InTe (space group P-6m2), sheet, 1 layer; HSE06@PBE; calculated smallest direct gap 2.266 eV; vs experimental value: InTe (P63/mmc): band gap 2.1 eV (film, 1 layer, scanning tunnelling spectroscopy)
In<sub>2</sub>SeS (space group R3m, rhombohedral); PET-OMAD-S+D3(BJ) (machine-learned potential); shear modulus (Hill average) 18.95 GPa; Young's modulus (Hill average) 48.32 GPa; elastic constant C11 73.29 GPa; elastic constant C12 26.19 GPa; elastic constant C13 17.81 GPa; elastic constant C33 56.40 GPa
PbBaSO<sub>6</sub> (space group F-43m, cubic), (110) facet, 5.9 Å film; PBE (remark: doubtful: the cells may differ in a second way, such as a distortion that only some of them made, so their differences needn't come from the stated change); surface energy 0.1 J/m2
GeSi<sub>3</sub>O<sub>8</sub> (space group Cmmm, orthorhombic), (100) facet, 9.1 Å film; PBE; mean distance to the nearest neighbour 1.761 Å; distance between the film's outermost nuclei 8.467 Å; shortest distance between two atoms 1.689 Å
GeSi<sub>3</sub> (space group Pmn2<sub>1</sub>, orthorhombic), (100) facet, 5.8 Å film, hydrogen-capped; HSE06@PBE; ionization energy 5.1 eV
sinoite (Si<sub>2</sub>N<sub>2</sub>O), (010) facet, 8.2 Å film; PBEsol; electron affinity 3.1 eV
Ga<sub>2</sub>InPAs<sub>2</sub> (space group P3m1, trigonal), S-for-As substitution (next to 1 Ga and 3 In), 12.5% S; PBE; lattice constant a 4.118 Å; lattice constant c 10.10 Å; mean distance from the doped site to its 4 nearest neighbours 2.599 Å; change in volume per atom 0.273 %
IrRh2Al3 (space group C2/m), Sn substituting for Al (next to 2 Ir and 6 Rh), 1 in 12; PBE (remark: doubtful: it includes the strain energy of another functional's geometry); substitution energy 3.1 eV
MoWN<sub>2</sub> (space group P-3m1, trigonal), Nb-for-W substitution, 1 in 9; PET-OMat-S (machine-learned potential); substitution energy -1.3 eV
InScN<sub>2</sub> (space group Pmm2, orthorhombic), neutral Sc-site vacancy (site 1 of 3), 24-atom cell, from the pure elements; WC (remark: doubtful: it includes the strain energy of another functional's geometry); formation energy 9.4 eV
SnS<sub>2</sub> (space group I-42d, tetragonal), (110) facet, 13.6 Å film; WC; electron affinity 5.0 eV; vs experimental value: SnS2 (P-3m1): electron affinity 4.24 eV
B4 MgO, (10-10) facet, 5.7 Å film; TPSS; electron affinity 2.4 eV; vs experimental value: MgO (Fm-3m): electron affinity 1.2 eV
AlGaN<sub>2</sub> (space group P3m1, trigonal), (11-20) facet, 6.3 Å film; HSE06@PBE; ionization energy 6.7 eV
Ni<sub>3</sub>Mn, (111)-cut slab, about 8 Å thick; PBEsol; net magnetic moment 1.3 μB/atom
SnPb<sub>2</sub>O<sub>3</sub> (space group P2<sub>1</sub>/m, monoclinic), 2D sheet, 1 layer; rev-vdW-DF2; cleavage energy 0.3 J/m2
Rh<sub>2</sub>YGe<sub>2</sub> (space group I4/mmm, tetragonal), Si-for-Ge substitution, 25% Si; r2SCAN; lattice constant a 4.092 Å; lattice constant c 10.21 Å; mean distance from the doped site to its 5 nearest neighbours 2.386 Å; change in volume per atom -1.708 %
Sn<sub>2</sub>SSe<sub>3</sub> (space group Pc, monoclinic), 2D sheet, 1 layer; HSE06@PBE (remark: doubtful); ionization energy 6.5 eV
CdZn<sub>2</sub>F<sub>2</sub>Br<sub>4</sub> (space group I4/mmm, tetragonal); PBEsol; elastic Debye temperature 210.8 K
beta-Ge<sub>3</sub>N<sub>4</sub> (space group P6<sub>3</sub>/m, hexagonal), Bi-for-Ge substitution, 1 in 12; LDA (remark: doubtful); calculated widest gap near the Fermi level 0.539 eV
GeSiCSn (space group P3m1, trigonal); PBEsol; density of states within about 0.4 eV of the Fermi level 0.089 states/eV per atom
1T-Sc2CCl2 (space group P-3m1), sheet, 3 layers; LDA; calculated smallest direct gap 0.942 eV
Fe2Co2PtNi (space group P4/mmm); EAM (force field); bulk modulus 193 GPa
Cd<sub>3</sub>Se<sub>2</sub>Te (space group P6<sub>3</sub>mc, hexagonal), (10-10) facet, 7.6 Å film; HSE06@PBE; calculated smallest direct gap 1.758 eV
MoWB<sub>4</sub> (space group R3m, rhombohedral), neutral Mo-site vacancy, 24-atom cell, from the pure elements; SevenNet-0 (machine-learned potential); formation energy 3.2 eV
LaRhGe3 (space group I4mm), (100) surface, 4.4 Å film; r2SCAN; density of states within about 0.2 eV of the Fermi level 0.641 states/eV per atom
Cd<sub>5</sub>S<sub>2</sub>SeTe<sub>2</sub> (space group R3m, rhombohedral); Stillinger-Weber (force field); shear modulus (Hill average) 26.94 GPa; Young's modulus (Hill average) 68.40 GPa; elastic constant C11 84.17 GPa; elastic constant C12 30.77 GPa; elastic constant C13 30.01 GPa; elastic constant C33 95.90 GPa
SnIn<sub>2</sub>Mg (space group Cmmm, orthorhombic); r2SCAN; volume 25 Å³/atom
wurtzite AlSb, (11-20) facet, 6.5 Å film; LAK; ionization energy 5.2 eV; vs experimental value: AlSb (F-43m): ionisation energy 5.2 eV
WNbS<sub>4</sub>, P-for-S substitution (next to 1 Nb and 2 W) in a sheet, 12.5% P; r2SCAN; density of states within about 0.4 eV of the Fermi level 0.472 states/eV per atom
W; PBEsol; lattice constant a 3.154 Å; density 19.45 g/cm³; mean distance to the nearest neighbour 2.732 Å; mean distance from W to its 8 nearest neighbours 2.732 Å; vs experimental value: a = 3.165 Å (bcc, hydrogen annealed at 1400 C), density 19.3 g/cm³ (cubic)
TiO, (10-11)-cut slab, about 7 Å thick, with S for the outermost O; r2SCAN; work function 4.3 eV
CrP (space group P6<sub>3</sub>/mmc, hexagonal); PBEsol; density of states within about 0.2 eV of the Fermi level 0.587 states/eV per atom; mean Fermi velocity 3.629 10⁵ m/s